Calculated properties

Q: What does r2SCAN give for 2H-CuGaO₂ [P6₃/mmc]?
A: The arithmetic mean of the Voigt and Reuss shear moduli is 66.13 GPa, the isotropic Young's modulus in the Voigt–Reuss–Hill (VRH) scheme is 176.3 GPa, the energy difference ΔE with respect to the R-3m phase is -0.06 meV per atom, the Voigt-Reuss-Hill Poisson ratio ν_VRH is 0.333 and the longitudinal acoustic velocity (polycrystalline average) is 6.495 km/s.

Q: What does PBEsol give for Ga₃InP₂Sb₂ [Pm] (-3% uniaxial strain along [100])?
A: The DOS within ~0.2 eV of EF is 0.068 states/eV per atom, the strain-induced change in total energy is 8.627 meV per atom and the axial stress under uniaxial loading (tensile positive) is -3.627 GPa.

Task: estimate the r2SCAN result for S₂Sc₂Se [Immm] (+2% uniaxial strain along [001]).
Answer: longest Sc bond length in the first coordination shell 2.714 Å and mean ε_trans -0.342 %

Task: estimate the optB86b-vdW result for Au₃Hf₂Mg [P4/mmm].
Answer: V/N 18.5 Å³/atom

Q: What does PET-OMat-S (machine-learned potential) give for AlBN₂ [Pmn2₁]?
A: The orientation-averaged phonon thermal conductivity at room temperature is 52.91 W m⁻¹ K⁻¹ and the mean phonon thermal conductivity κph at room temperature, excluding phonon-isotope scattering is 53.87 W m⁻¹ K⁻¹.

Task: estimate the r2SCAN result for Hg₃Mg₂Se₃Te₂ [R3m] (+1.5% biaxial strain in the (0001) plane) (remark: without LO-TO splitting).
Answer: top zone-centre optical mode 301 cm^-1

Q: What does AM05 give for La₄NiPt₃Zn₂ [Cm] (remark: doubtful: it includes the strain energy of another functional's geometry)?
A: The formation energy referenced to the Immm phases of La₂Ni₂Zn and La₂Pt₂Zn is -1.195 meV per atom.

Q: What does r2SCAN give for Bi₂EuLi₃S₆ [C2/m]?
A: The net spin moment is 0.51 μB per atom.

Task: estimate the MS-PBEl result for As₂In₅PSb₂ [C2/m] (+2.25% shear strain between [001] and [010]).
Answer: DOS within ~0.2 eV of EF 0.497 states/eV per atom

Task: estimate the PET-MAD-S 1.6 (machine-learned potential) result for Bi₂Ca₂SSr₂ [I4/mmm] (-4.5% uniaxial strain along [001], other dimensions held).
Answer: strain-induced change in total energy 20.69 meV per atom and axial stress under uniaxial loading (tensile positive) -4.525 GPa

Q: What does MACE-MPA-0 (machine-learned potential) give for B₂NiPr [Amm2] (remark: not the ground state; doubtful: it relaxed to a cell whose proportions differ from the given one's by over 8%)?
A: The E_f is -0.32 eV/atom.

Q: What does PET-MAD-S 1.6 (machine-learned potential) give for N₂SiTi₃ [P6₃/mmc]?
A: The E_f is -1.56 eV/atom.

Task: estimate the LDA result for GeHgSe₂ [R3m].
Answer: DOS within ~0.2 eV of EF 0.255 states/eV per atom, Fermi-surface average of vF 2.773 10⁵ m/s, arithmetic mean of the Voigt and Reuss shear moduli 16.50 GPa, isotropic Young's modulus in the Voigt–Reuss–Hill (VRH) scheme 42.07 GPa, elastic stiffness coefficient c11 45.58 GPa and elastic stiffness coefficient c12 25.50 GPa

Task: estimate the HSE06 result for AsMgPSn [I2₁2₁2₁].
Answer: calculated energy band gap 1.69 eV

Q: What does r2SCAN+D3(BJ)-ATM give for Ba₃Cu₂O₅S₂Sc₂ [I4/mmm] (-0.75% uniaxial strain along [001])?
A: The static k value is 20.9.

Task: estimate the PBEsol result for InKMo₂O₈ [P-3m1].
Answer: arithmetic mean of the Voigt and Reuss shear moduli 15.74 GPa, isotropic Young's modulus in the Voigt–Reuss–Hill (VRH) scheme 40.40 GPa, elastic stiffness coefficient c11 80.75 GPa, elastic stiffness coefficient c12 37.69 GPa and elastic stiffness coefficient c13 13.40 GPa

Task: estimate the HSE06 result for YVO4 [I41/amd].
Answer: calculated energy band gap 4.45 eV
Experimentally, YVO4 (I41/amd) has a band gap of 3.8 eV.

Task: estimate the PET-OMat-S (machine-learned potential) result for BY₂ [R-3m] (remark: doubtful: it relaxed to a cell whose proportions differ from the given one's by over 8%; without LO-TO splitting).
Answer: top zone-centre optical mode 386 cm^-1

Task: estimate the r2SCAN result for TiAl3-type InPd₃ [I4/mmm] (at 2.5 GPa).
Answer: unit-cell parameter a 4.102 Å, lattice parameter c 7.490 Å, density ρ 11.44 g/cm3, mean nearest-neighbor separation 2.777 Å, smallest first-neighbour distance of palladium 2.777 Å and longest Pd bond length in the first coordination shell 2.900 Å
Measurements on InPd3 (I4/mmm) at ambient pressure find a = 4.1, c = 7.476 Å.

Q: What does rVV10 give for Ti4SnGeAs2Te4 [I-42m]?
A: The incompressibility is 79 GPa.

Task: estimate the PBEsol result for Lu₃O₄S₃Sc [Amm2] (remark: without LO-TO splitting).
Answer: top zone-centre optical mode 574 cm^-1

Task: estimate the r2SCAN result for chalcopyrite-type CuN₂P (+0.8% uniaxial strain along [001]).
Answer: frequency of the lowest Γ-point optical mode (negative values denote imaginary frequencies) 120.6 cm^-1, orientation-averaged phonon thermal conductivity at room temperature 16.38 W m⁻¹ K⁻¹, 300 K lattice thermal conductivity (LTC) transverse to the c axis 15.31 W m⁻¹ K⁻¹, lattice thermal conductivity κL along c at room temperature 18.54 W m⁻¹ K⁻¹ and mean phonon thermal conductivity κph at room temperature, excluding phonon-isotope scattering 16.45 W m⁻¹ K⁻¹

Q: What does PET-MAD-S 1.6+D3(BJ) (machine-learned potential) give for cubic HgTe [F-43m] (-1.2% biaxial strain in the (001) plane)?
A: The V/N is 34.7 Å³/atom.
Measurements on unstrained HgTe (F-43m) find a volume of 33.50 Å³/atom (diffraction).

Task: estimate the r2SCAN result for Cd₃MgSe₄ [P-43m].
Answer: Voigt-Reuss-Hill Poisson ratio ν_VRH 0.359, longitudinal acoustic velocity (polycrystalline average) 3.811 km/s, transverse sound velocity vt of the polycrystalline aggregate 1.785 km/s and Debye temperature derived from elastic moduli 196.4 K

Task: estimate the PBEsol result for Nb3As [Pm-3n].
Answer: room-temperature resistivity 55.8 μΩ·cm

Task: estimate the r2SCANh result for MgHgGe2As4 [I-4] (+1.2% uniaxial strain along [001]).
Answer: calculated direct gap Eg,dir 0.806 eV, strain-induced change in total energy 0.558 meV per atom and axial stress under uniaxial loading (tensile positive) 0.611 GPa

Task: estimate the HSE06 result for La4Au3Ge [Pmm2].
Answer: V/N 28.0 Å³/atom

Q: What does HSE06 give for Ga₃La₂Sc [P4/mmm]?
A: The E_f is -0.63 eV/atom.

Task: estimate the DD-r2SCANH result for BaSrAlNbO6 [F-43m].
Answer: calculated energy band gap 5.19 eV

Q: What does PET-OMAD-S (machine-learned potential) give for Hg2ZnSeTe2 [Imm2]?
A: The E_f is -0.25 eV/atom.

Task: estimate the BLYP result for VTa3 [P4/mmm].
Answer: DOS within ~0.2 eV of EF 1.684 states/eV per atom and Fermi-surface average of vF 4.102 10⁵ m/s

Q: What does PBEsol give for PbAg2SiS3Se [P1]?
A: The frequency of the lowest Γ-point optical mode (negative values denote imaginary frequencies) is 32.89 cm^-1.